{"compound": "rhombohedral HgSiF6", "space_group": "R-3, no. 148", "system": "lattice fixed to that of HgGeF6", "method": "HSE06", "remark": "without LO-TO splitting", "highest optical phonon frequency at Γ [1/cm]": 685}
{"compound": "tetragonal Ag5Al", "space_group": "P4/mmm, no. 123", "system": "uniaxial [100] strain of +1.5%, laterally clamped", "method": "HSE06", "remark": "without LO-TO splitting", "highest optical phonon frequency at Γ [1/cm]": 222}
{"compound": "TiPtAuCu", "space_group": "I-4m2", "method": "EAM (force field)", "remark": "without LO-TO splitting", "highest optical phonon frequency at Γ [1/cm]": 254}
{"compound": "orthorhombic Ga2S3", "space_group": "Imm2, no. 44", "measured": "Ga2S3 (Cc): highest zone-centre phonon 411 cm⁻¹ (powder, infrared spectroscopy)", "method": "r2SCAN", "remark": "without LO-TO splitting", "highest optical phonon frequency at Γ [1/cm]": 405}
{"compound": "GaAl3P3As", "space_group": "Pm", "method": "r2SCAN", "remark": "without LO-TO splitting", "highest optical phonon frequency at Γ [1/cm]": 434}
{"compound": "rhombohedral SrNiF6", "space_group": "R-3m, no. 166", "system": "pressure: 16 GPa", "method": "r2SCAN", "remark": "without LO-TO splitting", "highest optical phonon frequency at Γ [1/cm]": 707}
{"compound": "orthorhombic Re2CoSn3", "space_group": "Cmmm, no. 65", "system": "lattice fixed to that of Mn2CoSn3", "method": "SevenNet-0 (machine-learned potential)", "remark": "without LO-TO splitting", "highest optical phonon frequency at Γ [1/cm]": 247}
{"compound": "orthorhombic In5GaP4Sb2", "space_group": "C222, no. 21", "system": "under uniaxial strain of -0.5% in the [010] direction", "method": "r2SCAN", "remark": "without LO-TO splitting", "highest optical phonon frequency at Γ [1/cm]": 328}